Calculated properties

[DFT-PBE] Ge₂SiN₄ (space group P2₁/m, monoclinic): volume = 12.1 Å³/atom
[PBE+D3(BJ)] Sb₂Te₃ (space group R-3m, rhombohedral), at 2 GPa: volume = 30.2 Å³/atom; vs expt.: Sb2Te3 (R-3m) at ambient pressure: volume 31.97 Å³/atom (302 K, diffraction)
[EAM (force field)] AlCoPtNi (space group Pmmm, orthorhombic), ε_[001] = +2%, uniaxial: volume = 13.0 Å³/atom
[DFT-PBE] NdCo₃NiC (space group P6/mmm, hexagonal): volume = 12.4 Å³/atom
[DFT-PBE] NbCrCSi (space group R3m, rhombohedral), at 6 GPa: volume = 12.2 Å³/atom
[MACE-MPA-0 (machine-learned potential)] MnCoNi2 (space group R3m): volume = 11.7 Å³/atom
[DFT-PBEsol] Al₂Zr₂O₇ (space group C2/m, monoclinic), at 4 GPa: volume = 11.8 Å³/atom
[PET-OMat-S (machine-learned potential)] BaPbHfZrO₆ (space group Pmmm, orthorhombic): volume = 14.8 Å³/atom